Simulation summary

1. chalcopyrite CuAlS2 (I-42d): HSE06+D3 mean atomic volume 17.9 Å3/atom [observed: volume = 18.38 Å³/atom (diffraction)]
2. K2AgAs (Cmcm): r2SCAN+rVV10 mean atomic volume 29.0 Å3/atom [observed: K2AgAs (C2221): volume = 29.86 Å³/atom (diffraction)]
3. Sr$_{2}$NbO$_{4}$ (110) surface (I4/mmm, #139): r2SCAN surface energy 0.98 J/m²
4. Co$_{3}$Ta$_{4}$Se$_{12}$ (P-1, #2): r2SCAN+rVV10 crystallographic density D$_{x}$ 7.64 g/cm³, E$_{hull}$ (compound itself excluded from the hull) -8 meV per atom, cohesion energy 4.99 eV atom⁻¹